Benchmark for K2UW2O10 (Pnma)

### Volume
| source | value | notes |
|---|---|---|
| r2SCAN | 15.35 Å³/atom | calculated |
| experiment | 15.20 Å³/atom | diffraction |